tetragonal NbO(PO4): theory against experiment

Volume
- calculated, r2SCAN+rVV10: 11.78 Å³/atom
- calculated, r2SCAN+U: 12.08 Å³/atom
- calculated, DFT-r2SCAN: 12.08 Å³/atom
- calculated, rev-vdW-DF2: 12.07 Å³/atom
- lab: 11.97 Å³/atom (298 K, diffraction)